band alignment (HSE06, as a correction to r²SCAN+rVV10) gives the (110) facet of tetragonal SnMg2GeP4 [I-4] a HSE06 limiting injection barrier from Si of 0.35 eV, a VBO relative to Si (HSE06, lowest-energy facet, positive for a VBM below that of Si) of 0.35 eV and a HSE06 electron injection barrier from silicon at the most stable face of 0.76 eV.
an optimally tuned hybrid with spin-orbit coupling predicts that 1T-HfSe2 has a calculated VBM–CBM gap of 1.16 eV. Measurements on HfSe2 (P-3m1) find a band gap of 1.1 eV.
r²SCAN+rVV10 gives monoclinic Bi3SbTe6 [P21/m] an E_f of -0.19 eV/atom.
r2SCAN gives Tl2Ag2GeTe4 [Ibam] a mean atomic volume of 31.9 Å³ per atom.
r2SCAN predicts that tetragonal Ti2ZrS [P42/n] has a K_0 of 139 GPa.
HSE06, of the electrons alone, at long wavelengths gives orthorhombic TbSeO3Cl [Pnma] an optical birefringence of 0.080 and a RI of 1.729.
r²SCAN+rVV10 gives NiIr3B3 [R-3] a D_calc of 14.58 g/cm³, an energy above the lowest-energy combination of other phases of 56 meV/atom, a cohesive energy of 6.86 eV/atom and a density of states at the Fermi energy of 0.37 per eV per atom.
r2SCAN gives the (111) facet of tetragonal Sn2Ba3 [P4/mbm] a surface formation energy of 0.50 J m⁻².
HSE06 gives monoclinic Ca7SrGe16O40 [C2] a calculated band gap including spin-orbit coupling of 4.57 eV, a D_calc of 4.89 g/cm³ and an energy above the lowest-energy combination of other phases of 7 meV/atom.
r2SCAN gives a neutral O vacancy in orthorhombic InSc3O2 [Pmmn] a change in net magnetic moment per vacancy of 0.00 μ_B.
r2SCAN predicts that triclinic MoAl7Y24O48 [P1] (remark: the magnetic order is undecided) has a magnetic moment per atom of 0.04 μ_B/atom.
r²SCAN+rVV10 predicts that hexagonal CoCaOSe [P63mc] has a mean atomic volume of 17.9 Å³ per atom.
r2SCAN gives rhombohedral Al3Ca2Ge [R-3m] a modulus of rigidity (G) of 46 GPa and a Young's modulus (Y) of 110 GPa.
r2SCAN predicts that Ba2ThO4 [Pbam] has a D_calc of 7.01 g/cm³, an energy above the lowest-energy combination of other phases of -20 meV/atom and a cohesive energy of 6.45 eV/atom.
r²SCAN+U predicts that triclinic FeCo15Ba16O48 [P1] has a D_calc of 6.07 g/cm³ and an energy above the lowest-energy combination of other phases of 1 meV/atom.
r2SCAN gives the (10-11) facet of beta-Ta2N a surface formation energy of 2.94 J m⁻².
HSE06 predicts that orthorhombic Ti2GeO6 [Ibam] has an E_f of -2.65 eV/atom.
r2SCAN gives mullite-type Ga4Bi2O9 an E_f of -1.84 eV/atom.
r2SCAN gives Cd2TeSe [I-42d] a mean atomic volume of 31.8 Å³ per atom.
r2SCAN gives monoclinic RuZnO4 [P2/c] a percentage area of the main crystallographic form in the equilibrium habit of 24 %, a mean surface energy of the equilibrium morphology of 0.668 J m⁻², a formation energy ΔE_f for a 5 nm crystallite of -1.067 eV/atom and an equilibrium morphology sphericity of 0.91.
r²SCAN+U predicts that a neutral Mn vacancy in orthorhombic Mn3ClF5 [Cmmm] has a change in net magnetic moment per vacancy of 5 μ_B.
band alignment in G0W0 (on r²SCAN's bands) gives the (110) facet of cubic ordered CdSe0.25S0.75 [P-43m] a G0W0 ionization potential of the most stable surface of 7.10 eV and an E_vac − E_CBM (G_0W_0) of 4.97 eV.
r2SCAN gives cubic AlGd3O [Pm-3m] a modulus of rigidity (G) of 50 GPa and a Young's modulus (Y) of 126 GPa.
r2SCAN predicts that a dilute Se impurity in orthorhombic Zr4HfN6 [Cmcm] has a ΔH_sol(Se on N site) of 1.03 eV, a solution energy of Se on the N site at saturation of 2.68 eV and a volume change per Se atom substituting for N of 16.0 Å³.